Simulation summary

| Compound | Space group | System | Method | Remark | Result | measured |
|---|---|---|---|---|---|---|
| Ca2HfO4 | #55 | - | G0W0@r2SCAN | - | theoretical band gap by G0W0 6.27 eV | - |
| H2O6STi | #14 | - | r²SCAN | - | energy of formation -1.8 eV/atom | - |
| Ca3O12W2Zn3 | #230 | - | HSE | - | theoretical band gap 4.4 eV | - |
| InSnI3 | Pnma | - | HSE | - | theoretical band gap 2.4 eV | - |
| Be4N4W | #156 | - | r²SCAN | - | volume 8 Å³/atom | - |
| GeMnO4 | #65 | - | HSE | - | theoretical band gap 2.5 eV | - |
| Mg2Cd2TeS3 | Pmn21 | - | HSE | - | theoretical least direct gap 2.82 eV; theoretical band gap with spin-orbit coupling 2.71 eV | - |
| BMnRh2 | #62 | - | r²SCAN | - | volume 12 Å³/atom | - |
| Hf3Ir2Sb4Zn | #122 | - | r²SCAN | - | shear modulus 49.4 GPa; Young's modulus 132 GPa | - |
| O48RhSn15WZr7 | #1 | - | r²SCAN | - | volume 12 Å³/atom | - |
| Ca2BeGeSiO7 | P21 | (001) surface | r2SCAN+rVV10 | - | semilocal ionisation energy 3.46 eV; semilocal electron affinity -1.54 eV | - |
| L12 yttrium trialuminide | - | - | LDA | - | energy of formation -0.5 eV/atom | YAl3 (P63/mmc): formation enthalpy = -185.6 kJ/mol (Calvet calorimetry) |
| (110)-oriented L21 GeMnRh2 surface | - | - | RPBE | - | adsorption energy of O by RPBE 0.59 eV; adsorption energy of CO by RPBE -1.49 eV; adsorption energy of O less that of CO by RPBE 2.08 eV | - |
| Cu10Mn2S13Sb4 | #121 | - | HSE | - | energy of formation -0.4 eV/atom | - |
| F5GaHg | #15 | - | r2SCAN+rVV10 | - | energy of formation -2.4 eV/atom | - |
| (110)-oriented Cd30S8Se24Sn surface | #215 | - | r2SCAN+rVV10 | - | surface energy 0.5 J/m2 | - |
| (103)-oriented HfNb4C3NH surface | #8 | - | r²SCAN | on the second side of (103), N next to Hf, H to C and Hf | barrier to splitting adsorbed NH3 in r2SCAN 0.99 eV; transition-state energy for splitting NH3 in r2SCAN -0.24 eV | - |
| (031)-oriented MnWZr surface | #74 | - | r²SCAN | - | surface energy 2.5 J/m2 | - |
| Bi2Ca3Pd15 | #194 | H_i defect | r²SCAN | - | binding energy of one added H atom 0.79 eV; volume that one added H atom takes up 2.9 Å³ | - |
| WO3 (tungstia) | #44 | - | r²SCAN | - | volume 14 Å³/atom | WO3 (P21/c): volume = 13.24 Å³/atom (diffraction) |
| bixbyite-type N2OZr2 | #73 | - | HSE | - | energy of formation -2.3 eV/atom | - |
| AlGe2Pd8 | #71 | - | r²SCAN | - | net moment 0.0 μB/atom | - |
| (0001)-oriented CPt2W2 surface | #194 | - | r²SCAN | - | surface energy 1.8 J/m2 | - |
| As2OsPt2Sb2Te2 | #4 | - | r2SCAN+rVV10 | - | density 10.83 g/cm³; energy above competing phases 47 meV/atom; cohesive energy 4.53 eV/atom | - |